TcLiNaO4 (space group No. 63) was studied in r²SCAN, where its volume per atom equals 13 A^3/atom.

Within r2SCAN+rVV10, C9H12N4O (space group No. 2) is found to have a volume per atom of 9 A^3/atom.

Within r2SCAN+rVV10, LiFr2SbAt6 (space group No. 225) is found to have a volume per atom of 46 A^3/atom.

Within r²SCAN, RuLa2Sr (space group No. 164) is found to have a volume per atom of 38 A^3/atom.

PdMg3La (space group No. 11) was studied in r²SCAN, where its volume per atom equals 24 A^3/atom.

Within r²SCAN, LiLu2IrO6 (space group P21/c) is found to have a volume per atom of 11 A^3/atom.

Co2Mg3La2 (space group No. 12) was studied in r²SCAN, where its volume per atom equals 24 A^3/atom.

In the lab, SbOF (Pnma) shows a volume of 16.62 Å³/atom (diffraction). SbOF (space group No. 62) was studied in r2SCAN+rVV10, where its volume per atom equals 14 A^3/atom.

In5CsBr6 (space group No. 12) was studied in r2SCAN+rVV10, where its volume per atom equals 36 A^3/atom.

Within r2SCAN+rVV10, Cu2Ba2As3 (space group No. 63) is found to have a volume per atom of 25 A^3/atom.

Cd2FeP2O8 (space group No. 2) was studied in r2SCAN+U, where its volume per atom equals 13 A^3/atom.

BiRe2O6 (space group C2/c) was studied in r²SCAN, where its volume per atom equals 12 A^3/atom.

MnKCs2I6 (space group No. 164) was studied in r2SCAN+U+rVV10, where its volume per atom equals 46 A^3/atom.

Within r²SCAN, PdEu2RaO5 (space group No. 127) is found to have a volume per atom of 15 A^3/atom.

Within r²SCAN, Sn3CuSr2 (space group No. 69) is found to have a volume per atom of 30 A^3/atom.

Within r2SCAN+U+rVV10, WRbCl6 (space group No. 15) is found to have a volume per atom of 26 A^3/atom.